tetragonal indium(III) sulfide (start: r²SCAN) was studied in GW (G0W0@r2SCAN), where its theoretical band gap Eg equals 2.1 eV. Experimentally, it has a band gap of 2.12 eV (powder, optical characterisation).

RbNi2Al9 (P6/mmm) was studied in DFT (r2SCAN), where its average volume per atom equals 18 Å^3/atom.

Within r2SCAN+rVV10, rhombohedral Zr3O2 (R-3c, rhombohedral) is found to have a bulk modulus B of 193 GPa.

Within DFT (r2SCAN), epsilon-Hf3N2 is found to have a net magnetization of 0.0 Bohr magnetons per atom.

Within r2SCAN+rVV10, triclinic RhHg7As16 (P1, triclinic) is found to have a density ρ of 7.55 g/cm3, a ΔE vs. competing phases of 160 meV atom⁻¹, an energy of cohesion of 2.42 eV per atom and a DOS at EF of 0.18 per eV per atom.

Within DFT (r2SCAN), a (210)-oriented surface of cubic AgPd5Te8 (F-43m, cubic) is found to have a γ_surf of 0.4 J/m².

Within r2SCAN+rVV10, triclinic Li6V2O7 (P-1, triclinic) is found to have a density ρ of 3.22 g/cm3, a ΔE vs. competing phases of 34 meV atom⁻¹ and an energy of cohesion of 5.08 eV per atom.

YNiAl2 (Cmcm) was studied in DFT-PBEsol, where its bulk modulus B equals 98 GPa.

Within DFT (r2SCAN), a neutral Ta vacancy in Ta3Fe3AlSi5 (Immm) (Ta-rich) is found to have a formation enthalpy of 2.6 eV.

The (110) surface of BaPd2PbAs (P4/nmm) was studied in DFT (r2SCAN), where its vacuum work function equals 3.3 eV.

A (011)-oriented surface of orthorhombic Hf3CP (Cmcm, orthorhombic) was studied in DFT (r2SCAN), where its γ_surf equals 2.1 J/m².

Within r2SCAN+U, perovskite SrVO3 is found to have a largest atomic magnetic moment of 0.87 μ_B, a volume magnetization μ0M of 0.21 T, an absolute DOS spin polarization at EF of 100 % and a FM stabilisation energy against the most favourable competing order of 26.5 meV per magnetic atom.

Within DFT (r2SCAN), a (210)-oriented surface of tetragonal Zr2N (P4_2/mnm, tetragonal) is found to have a γ_surf of 2.0 J/m².

The (100) surface of Hf2O (Pnnm) was studied in DFT (r2SCAN), where its vacuum work function equals 4.3 eV.

A (100)-oriented surface of monoclinic Mg2Al7 (C2/m, monoclinic) was studied in DFT (r2SCAN), where its γ_surf equals 0.9 J/m².

Within r2SCAN+rVV10, a (11-1)-oriented surface of monoclinic Ca5Ge2N6 (C2/c, monoclinic) is found to have a γ_surf of 1.2 J/m².

The (102) surface of HgBeTe2 (I-42d) was studied in the study of adsorption in HSE06 (starting from r2SCAN's structures), where its E_ads(H) from HSE06 equals 1.40 eV.

Within DFT (r2SCAN), orthorhombic Rh4Ge (Cmmm, orthorhombic) (face: (0 1 0)) is found to have a (010) surface energy (lowest-energy termination) of 1.17 J/m².

Within DFT (r2SCAN), reidite (zirconium orthosilicate) is found to have an average volume per atom of 10 Å^3/atom. Experiment gives it a volume of 10.09 Å³/atom (diffraction).

Within DFT (r2SCAN), tetragonal Fe7Al3 (P4/mmm, tetragonal) is found to have a net magnetization of 0.0 Bohr magnetons per atom.

Within DFT (r2SCAN), monoclinic Ag8Hg4CoGe3O16 (C2, monoclinic) is found to have a modulus of rigidity of 16 GPa and a Young modulus of 45 GPa.

tetragonal Ga2BiP (I-42d, tetragonal) was studied in HSEsol, where its formation enthalpy equals -0.2 eV per atom.

rhombohedral CaLa2SnO6 (R-3, rhombohedral) was studied in a hybrid's calculation of manganese's light (HSE06 ΔSCF on r2SCAN+U's structure, scaled to measurement), where its Mn²⁺ emission energy equals 1.976 eV.

orthorhombic PbGa2O4 (Ama2, orthorhombic) was studied in DFT (r2SCAN), where its formation enthalpy equals -1.8 eV per atom.

A (11-20)-oriented surface of trigonal YCuTe2 (P3m1, trigonal) was studied in r2SCAN+rVV10, where its γ_surf equals 0.7 J/m².

orthorhombic AcCuIn4 (Cmcm, orthorhombic) was studied in DFT (r2SCAN), where its bulk modulus B equals 60 GPa.

monoclinic ordered SrSe0.25S0.75 (C2/m, monoclinic) was studied in r2SCAN+rVV10, where its bulk modulus B equals 52 GPa.

Within hybrid DFT (HSE06), Pb15TiO17 (Pmm2) is found to have a theoretical fundamental gap including spin–orbit effects of 1.88 eV.

rh-indium(III) oxide was studied in DFT (r2SCAN), where its high-frequency dielectric constant ε∞ (r2SCAN) equals 4.47. Experimentally, In2O3 (Ia-3) has an electronic permittivity of 4.5.

Within DFT (r2SCAN), Co4ZnGa11 (P2/m) is found to have a formation enthalpy of -0.2 eV per atom.

tetragonal Ba3VO5 (I4/mcm, tetragonal) was studied in r2SCAN+U (remark: the magnetic order is undecided), where its net magnetization equals 0.0 Bohr magnetons per atom.

Within DFT (r2SCAN), a (112)-oriented surface of tetragonal TmCu2Si2 (I4/mmm, tetragonal) is found to have a vacuum work function of 4.5 eV.